Simulation summary

Calculations on the (110) facet of c-BN (10.2 Å thick film) with non-SCC DFTB+LJ (tight binding) yield a surface energy γ of 1.73 J/m². With PBE, we obtain for the (110) surface of RuNi in P4/mmm (16.5 Å film) an electron work function of 4.87 eV. Calculations on rock-salt PbS with r²SCAN yield a V/N of 26.5 Å^3/atom. In experiments on PbS (Fm-3m), the volume is 25.98 Å³/atom (200 K, diffraction). Calculations on tetragonal Al₄CuAu in I422 with PET-OMat-S (machine-learned potential) yield a GH of 19.58 GPa, a modulus of elasticity (Hill average) of 55.07 GPa, an elastic constant C11 of 135.5 GPa, an elastic constant C12 of 84.63 GPa, an elastic constant C13 of 75.30 GPa and an elastic constant C33 of 138.6 GPa.